Simulation summary

DFT-HSE06 run on rhombohedral lanthanum aluminate (space group R-3c), +2% biaxial strain in the (10-10) plane finished: theoretical smallest direct gap = 5.338 eV, energy relative to the unstrained cell = 8.369 meV/atom, mean in-plane stress, positive in tension = 7.077 GPa; vs observed: unstrained LaAlO3 (R-3c): band gap 5.6 eV (single crystal, optical measurement)
DFT-PBEsol run on CrRh5V2 (space group Amm2), Amm2 order with 50% unlike pairs finished: density of states within about 0.4 eV of the Fermi level = 0.996 states/eV per atom, energy relative to the Amm2 order with 100% unlike pairs = 26.14 meV/atom
TM run on CdI2-type nickel dioxide, +2.25% shear strain between [11-20] and [1-100] (remark: doubtful) finished: mean electron mass = 0.85 m_e
DFT-HSE06 run on AlHfNiPd (space group F-43m), on the lattice of HfPdAuAl finished: theoretical band gap = 0.00 eV
BEEF-vdW run on I2Sr2Te (space group R-3m) finished: bulk modulus = 13 GPa
DFT-r2SCAN run on MoNbS6W (space group P3m1), +3% uniaxial strain along [11-20], other dimensions held finished: theoretical band gap = 0.00 eV
PBEsol+SOC run on CoGaGe (space group P4/nmm) finished: net moment = 0.16 μB/atom
DFT-PBEsol run on Cr3Hf4 (space group I4/mmm) finished: volume = 16.7 Å³/atom
GFN1-xTB (tight binding) run on Ga5N4P (space group I-4m2), +0.5% biaxial strain in the (001) plane finished: energy relative to the unstrained cell = 0.281 meV/atom, mean in-plane stress, positive in tension = 0.682 GPa
MACE-MPA-0 (machine-learned potential) run on CuO3Pt (space group R-3) (remark: without LO-TO splitting) finished: top optical phonon = 541 cm-1
DFT-PBEsol run on AgAsPbS4 (space group I-4) finished: energy of formation = -0.11 eV/atom
DFT-r2SCAN run on Al2Ni (space group C2/m), -1.5% biaxial strain in the (100) plane finished: volume = 13.0 Å³/atom
mBEEF run on Ti5In (space group Cmmm) (remark: doubtful: it includes the strain energy of another functional's geometry) finished: energy of formation = -0.12 eV/atom
DFT-PBEsol run on L12 CrPd3, -0.8% biaxial strain in the (001) plane finished: volume = 14.1 Å³/atom
DFT-PBEsol run on HfMo2O8Ti (space group P2/m) finished: reflectance at 589 nm = 10.28 %, refractive index at 589 nm = 1.934, extinction coefficient at 589 nm = 0.121, refractive index at 193 nm = 2.260, extinction coefficient at 193 nm = 0.927
DFT-HSE06 run on GaMnOs6 (space group P-6m2) finished: energy of formation = 0.48 eV/atom
SevenNet-0 (machine-learned potential) run on BaC6Ta4 (space group P4/mmm), on the lattice of BaTa4O6 finished: shear modulus (Hill average) = 65.39 GPa, Young's modulus (Hill average) = 182.7 GPa, elastic constant C11 = 603.6 GPa, elastic constant C12 = 132.3 GPa, elastic constant C13 = 205.3 GPa, elastic constant C33 = 390.9 GPa
DFT-r2SCAN run on CdHg3S2Te2 (space group R3m), +1% uniaxial strain along [1-100] finished: energy relative to the unstrained cell = 0.261 meV/atom, uniaxial stress, positive in tension = 0.346 GPa
LAK run on monocalcium aluminate (space group P21/m) finished: theoretical band gap = 5.79 eV
DFT-PBEsol run on UCuSb (space group P63/mmc) (remark: doubtful: this method may have relaxed the cell to another structure than the given one) finished: density = 12.22 g/cm³, mean distance to the nearest neighbour = 2.789 Å, lattice constant a = 4.879 Å, lattice constant c = 5.579 Å, mean distance from the Cu site to its 11 nearest neighbours = 2.990 Å
MACE-MPA-0 (machine-learned potential) run on EuNi4Sb2 (space group R-3m) finished: volume = 17.8 Å³/atom
DFT-PBEsol run on tantalum (space group Fd-3m) finished: density of states within about 0.2 eV of the Fermi level = 1.063 states/eV per atom, energy relative to the Cccm structure = 10.08 meV/atom
DFT-r2SCAN run on Pd2Se3 (space group R-3) finished: energy of formation = -0.30 eV/atom
DFT-r2SCAN run on KCoC4O4 (space group I-4) finished: hole mass (harmonic mean over directions) = 4.023 m_e